crystal; space group; system; method; remark; calculated smallest direct gap [eV]; measured
HfSnO4 (010); P21/m; 5.2-Å-thick slab; PBE0@PBE; -; 3.940; -
stishovite (SiO2); P42/mnm; (110) surface plane, 11.8-Å-thick slab; PBE+D3(BJ); -; 3.908; bulk SiO2 (P42/mnm): optical gap = 8.75 eV (single crystal, 290 K, optical absorption threshold)
Ge2N2O; Cmc21; -; PBE+D3(BJ); -; 2.724; -
CdZnTe2; R3m; (11-20) surface, 8.9 Å film; DFT-PBE; -; 1.915; -
MgZn3S3Se (010); Cm; 3.9-Å-thick slab; DFT-PBEsol; -; 3.118; -
LaSi2NbO8 (100); I-4m2; 10.3-Å-thick slab; DFT-PBEsol; -; 2.535; -
ordered Cd0.8Zn0.2Te (100); Imm2; 4.6-Å-thick slab; DFT-PBEsol; -; 2.246; Cd0.8Zn0.2Te (alloy, F-43m): optical gap = 1.57 eV (300 K, transmission cut-on energy, optical transmission)
rock-salt AgCl; Fm-3m; (001) surface, 5.4 Å film; WC; -; 2.163; bulk AgCl (Fm-3m): smallest direct gap = 5.15 eV
AlNbO4; Cmmm; -; DFT-r2SCAN; -; 1.927; -
YSc2N3 (010); Immm; 7.0-Å-thick slab; DFT-HSE06; -; 1.246; -
ordered W0.5Mo0.5Se2; Pmmn; -; DFT-PBE; -; 1.060; W0.5Mo0.5Se2 (alloy, P63/mmc): smallest direct gap = 1.6 eV (80 K, reflectance)
SrS; -; film with its surfaces parallel to the (110) planes, film thickness ~8 Å; HSE06@PBE; -; 3.206; -
LiCl; -; film with its surfaces parallel to the (10-10) planes, roughly 14 Å in thickness, outermost Cl sites occupied by Br; HSE06@PBE; -; 5.911; -
SnGeS2Se2; C2/m; sheet, 2 layers; PBEsol+D3(BJ); doubtful: the gap is so narrow that the bands may be crossed or inverted; 0.218; -
GaAl4Sb5; Imm2; -; SCAN; -; 1.269; Al0.8Ga0.2Sb (alloy, F-43m): band gap = 1.49 eV (300 K, cast ingot, p-type 8.6e17 to 2.8e18 cm-3, optical)
Si2CN4; Aea2; (100) surface, 5.5 Å film; DFT-PBEsol; -; 3.645; -